Computed values

InPd$_{2}$Sr$_{2}$ (C2/c, #15) by DFT-r2SCAN => E$_{form}$ -0.7 eV per atom
Li3IrTe6 (R-3m) by r²SCAN+D4 => calculated energy gap 0.0 eV
MgK$_{2}$Si$_{2}$O$_{6}$ (I$\bar{4}$2m, #121) by DFT-r2SCAN => E$_{form}$ -2.8 eV per atom
Ni$_{2}$LiO$_{4}$ (Imma, #74) by DFT-r2SCAN => maximum local magnetic moment 0.82 Bohr magnetons, volume magnetization μ$_{0M}$ 0.18 T, ferromagnetic stabilization energy relative to the lowest competing magnetic order 3 meV per magnetic atom
SnPbS$_{2}$ (P2$_{1}$/m, #11) by r²SCAN+rVV10 => E$_{form}$ -0.6 eV per atom
Mn2BiSb (P-3m1), transition: Curie by PBE linear response, Monte Carlo => Curie temperature from linear-response exchange parameters 674 K
ordered Rb$_{0.4}$Na$_{0.6}$N$_{3}$ (P$\bar{1}$, #2) by DFT-r2SCAN => volumetric mass density 2.20 g/cc, formation energy ΔE$_{cp}$ relative to the most competing phases 22 meV atom⁻¹, crystal binding energy relative to isolated atoms 3.96 eV per atom
V2WB4 (Immm) by DFT-PBE => volumetric mass density 8.71 g/cc, formation energy ΔE$_{cp}$ relative to the most competing phases 79 meV atom⁻¹, crystal binding energy relative to isolated atoms 6.93 eV per atom, electronic DOS g(E$_{F}$) 0.41 per eV per atom
MnAgCsO$_{3}$ (P2$_{1}$/m, #11) by DFT-HSE06 => E$_{form}$ -1.2 eV per atom
MgAl$_{2}$H$_{8}$ (magnesium alanate) (P2, #3) by DFT-HSE06 => calculated direct band gap 4.64 eV
α-cesium fluorosulfite by DFT-r2SCAN => average volume per atom 21 Å³/atom
HgLuNaF$_{6}$ (P$\bar{3}$, #147) by PBE0 => average volume per atom 12 Å³/atom
Ti$_{2}$Cu$_{2}$Rb$_{3}$Cl$_{13}$ (Pmm2, #25) by r²SCAN+rVV10 => average volume per atom 25 Å³/atom
LiCs$_{3}$BS$_{4}$ (P$\bar{1}$, #2) by DFT-PBE => volumetric mass density 2.98 g/cc, formation energy ΔE$_{cp}$ relative to the most competing phases 17 meV atom⁻¹, crystal binding energy relative to isolated atoms 3.52 eV per atom
Tl$_{3}$K$_{2}$I$_{7}$ (P2/m, #10) by r²SCAN+rVV10 => E$_{form}$ -0.9 eV per atom
VMnZnCuSe$_{4}$ (I$\bar{4}$, #82) by r²SCAN+rVV10 => volumetric mass density 5.04 g/cc, formation energy ΔE$_{cp}$ relative to the most competing phases 119 meV atom⁻¹, crystal binding energy relative to isolated atoms 3.82 eV per atom
TiAgO$_{2}$F (I2$_{1}$2$_{1}$2$_{1}$, #24) by HSE06+D3 => net spin moment 0.0 μB/atom
Pd$_{3}$P$_{2}$S$_{8}$ (palladium thiophosphate) (P$\bar{3}$m1, #164) by DD-r²SCANH with spin-orbit coupling => calculated energy gap 2.7 eV; vs observed: band gap = 2.2 eV
Be6As3P (C2) by DFT-r2SCAN => average volume per atom 14 Å³/atom
CaMnO$_{3}$ (calcium manganite) (Imma, #74) by r²SCAN+U => E$_{form}$ -2.5 eV per atom; vs observed: CaMnO3 (Pnma): formation enthalpy = -1238 kJ/mol (powder)
GaCu$_{2}$TlSe$_{4}$ (Pmn2$_{1}$, #31) by DFT-r2SCAN => net spin moment 0.0 μB/atom
InCsF$_{3}$ (Fm$\bar{3}$m, #225) by DFT-r2SCAN => average volume per atom 21 Å³/atom
AgRuF6 (R-3) by r²SCAN+rVV10 => calculated direct band gap 0.97 eV
defect chalcopyrite HgGa2Te4 (I-4) by DFT-r2SCAN => compression modulus 31 GPa